formula & symmetry & system & theory & remark & result & experimental value \\
\hline
rhombohedral AlMg & R$\bar{3}$m, No. 166 & - & GGA-PBEsol & - & N(E) within ~0.2 eV of E$_F$ 0.416 states/eV per atom; mean Fermi velocity ⟨v$_F$⟩ 12.04 10⁵ m/s & - \\
In & R-3m & (10-11) surface, 14.4 Å film & r2SCAN+D3(BJ) & doubtful: it includes the strain energy of another functional's geometry & γ$_{surf}$ 0.50 J m-2 & In (I4/mmm): mean surface energy 0.63 J/m² (generally measured just below melting point) \\
trigonal C$_5$GeSi$_6$ & P31m, No. 157 & V$_{Si}^{0}$ (site 1 of 3), 36-atom supercell, elemental reference states & MACE-MPA-0+D3(BJ) (machine-learned potential) & - & E$_{form}$ 1.32 eV & - \\
monoclinic ordered In$_{0.25}$Ga$_{0.5}$Al$_{0.25}$Sb$_{0.75}$As$_{0.25}$ & Cm, No. 8 & - & r²SCAN & - & energy relative to the composition-weighted average of InGa$_2$AlSb$_4$ and InGa$_2$AlAs$_4$ in their Cm forms 30.45 meV atom⁻¹ & - \\
In5AlAsSb5 & P1 & - & GGA-PBE & - & V/N 34.4 Å³ per atom & - \\
trigonal Al$_4$As$_3$B$_2$Sb$_3$ & P3m1, No. 156 & Cu$_{i}^{0}$, supercell of 36 atoms & GGA-PBEsol & - & maximum host-atom displacement 0.841 Å & - \\
orthorhombic ordered In$_{0.25}$Ga$_{0.75}$Sb$_{0.25}$As$_{0.75}$ & Amm2, No. 38 & - & GGA-PBE & - & bulk modulus K 52 GPa & - \\
hexagonal boron nitride & P$\bar{6}$m2, No. 187 & free-standing 2D crystal, 3-layer stack & rev-vdW-DF2 & - & cleavage energy 0.38 J m-2 & - \\
orthorhombic disodium chromate & Cmcm, No. 63 & - & GGA-PBEsol & - & V/N 13.7 Å³ per atom & volume 13.84 Å³/atom (diffraction) \\
hexagonal ordered GaTe$_{0.5}$Se$_{0.5}$ & P6$_3$mc, No. 186 & free-standing 2D crystal, 1-layer & PBE+D3(BJ) & - & cleavage energy 0.31 J m-2 & - \\
fluorite-type strontium fluoride & - & (1 1 0) face, 8.2 Å slab & GGA-PBE & - & γ$_{surf}$ 0.66 J m-2 & SrF2 (fluorite, Fm-3m): surface energy 0.356 J/m² (controlled cleavage) \\
FeB-type NiY & Pnma, No. 62 & (0 1 0) face, 4.1 Å slab & r²SCAN & doubtful: it includes the strain energy of another functional's geometry & γ$_{surf}$ 1.32 J m-2 & - \\
MgPbO2 & P4/nmm & (100) surface, 4.8 Å film & GGA-PBE & - & γ$_{surf}$ 1.04 J m-2 & - \\
FeSb3 & Im-3 & neutral Fe vacancy, 32-atom cell & GGA-PBE & - & mean radial displacement of the defect's first coordination shell (positive outward) 0.053 Å; maximum host-atom displacement 0.131 Å & - \\
tetragonal O$_6$PbSrTi$_2$ & I4mm, No. 107 & Ga$_{Pb}$, 1/4 substitution & GGA-PBE & - & substitution energy 0.79 eV & - \\
tetragonal AgTi$_2$ & I4/mmm, No. 139 & Zn$_{Ag}$, 1/9 substitution & GGA-PBEsol & - & substitution energy -0.19 eV & - \\
trigonal SSeW & P$\bar{3}$m1, No. 164 & free-standing 2D crystal, 1-layer & GLLB-SC & - & m$_h$* (harmonic average over directions) 0.462 m_e & - \\
GaAl2InO6 & R3 & - & SevenNet-l3i5 (machine-learned potential) & - & bulk modulus K 196 GPa & - \\
BaCaNb2O6 & Amm2 & - & r2SCAN+rVV10 & - & N(E) within ~0.4 eV of E$_F$ 0.260 states/eV per atom & - \\
aluminum antimonide & - & (110) surface slab, thickness ~9 Å, As replacing the outermost Sb atoms & PBEsol+D3 & - & calculated band-gap energy 0.81 eV & - \\
rutile TiO2 & P42/mnm & (100) surface, 13.9 Å film & GGA-PBEsol & doubtful: it includes the strain energy of another functional's geometry & γ$_{surf}$ 0.81 J m-2 & TiO2 (rutile, P42/mnm): mean surface energy 2.2 J/m² (surface enthalpy) \\
orthorhombic ordered GaP$_{0.5}$As$_{0.5}$ & Pmn2$_1$, No. 31 & - & PET-OMAD-S (machine-learned potential) & - & V/N 21.3 Å³ per atom & - \\
tetragonal Al$_6$NbW & P4/mmm, No. 123 & V$_{Nb}^{0}$, 32-atom supercell, elemental reference states & GGA-PBEsol & - & E$_{form}$ 2.35 eV & - \\
Al3P2As & Cm & - & MACE-MPA-0 (machine-learned potential) & - & formation energy from the elements -0.58 eV/atom & - \\
orthorhombic bismuth antimonate & Cmmm, No. 65 & - & PBE+D4 & - & calculated band-gap energy 0.70 eV & - \\
tetragonal FeMnV$_2$ & P4/mmm, No. 123 & (1 1 0) face, 8.0 Å slab & PET-OMat-S (machine-learned potential) & - & γ$_{surf}$ 2.67 J m-2 & - \\
In2GaSbAs2 & P3m1 & Hg substituting for Ga (next to 3 As and 1 Sb), 1 in 6 & r²SCAN & - & length of lattice vector a 4.336 Å; c-axis length 21.27 Å; average of the 4 shortest interatomic distances from the doping site 2.733 Å; relative variation of the volume per atom 0.555 % & - \\
rhombohedral AgAl & R$\bar{3}$m, No. 166 & (10$\bar{1}$1) face, 7.7 Å slab & PW91 & doubtful & N(E) within ~0.2 eV of E$_F$ 0.356 states/eV per atom & - \\
tetragonal CGe$_3$Si$_4$ & P$\bar{4}$2m, No. 111 & Ge$_{Si}^{0}$, 32-atom simulation cell, -3% equibiaxial strain parallel to (001) & GGA-PBE & - & N(E) within ~0.4 eV of E$_F$ 0.121 states/eV per atom & - \\
monoclinic Ag$_2$Al$_5$Cu$_2$Ni & Cm, No. 8 & - & r²SCAN & doubtful: it includes the strain energy of another functional's geometry & formation energy from the elements -0.20 eV/atom & - \\
wolframite indium niobate & - & In$_{Nb}^{0}$, supercell of 24 atoms & mBJ & - & M$_{tot}$ per cell 2 Bohr magnetons; largest atomic spin magnetic moment 0.774 Bohr magnetons & - \\
rhombohedral Bi2Te3 & R-3m & sheet, 2 layers & PBEsol+D3(BJ) & - & calculated minimum direct energy gap 0.598 eV & bulk Bi2Te3 (R-3m): smallest direct gap 0.18 eV \\